formula & symmetry & theory & remark & maximum zone-center phonon frequency (no LO-TO splitting) [1/cm] & experiment \\
\hline
cubic silicon pyrophosphate & Pa3̄ & PET-OMAD, harmonic, on a structure that the potential relaxed and DFT didn't & without LO-TO splitting & 1322 & highest zone-centre phonon 1234 cm⁻¹ (cubic, polycrystal, Ag mode, Raman spectroscopy) \\
9R-BaRuO3 & R-3m & r2SCANh & without LO-TO splitting & 677 & highest zone-centre phonon 625 cm⁻¹ (9-layer polytype, single crystal, 300 K, Raman scattering) \\
monoclinic GaTe & C2/m & DFT (LDA) & without LO-TO splitting & 283 & highest zone-centre phonon 284 cm⁻¹ (Raman scattering) \\
Nb₂CAs MAX phase & - & vdW-DF2 & without LO-TO splitting & 534 & - \\
silicon-I & - & vdW-DF-cx & without LO-TO splitting & 509 & highest zone-centre phonon 520 cm⁻¹ (Raman scattering) \\
inverse spinel magnesium ferrite & Imma & DFT (LDA) & without LO-TO splitting & 646 & - \\
β-MnS & F-43m & r2SCAN+D3 & without LO-TO splitting & 295 & MnS (rock salt, Fm-3m): highest zone-centre phonon 185 cm⁻¹ (infrared reflectance) \\
kyawthuite (BiSbO4) & C2/c & PET-OMat, harmonic, on a structure that the potential relaxed and DFT didn't & without LO-TO splitting & 727 & highest zone-centre phonon 783 cm⁻¹ (powder, Raman) \\
Mg₃Al₂Si₃O₁₂ & Ia3̄d & r2SCAN+D4 & without LO-TO splitting & 1075 & - \\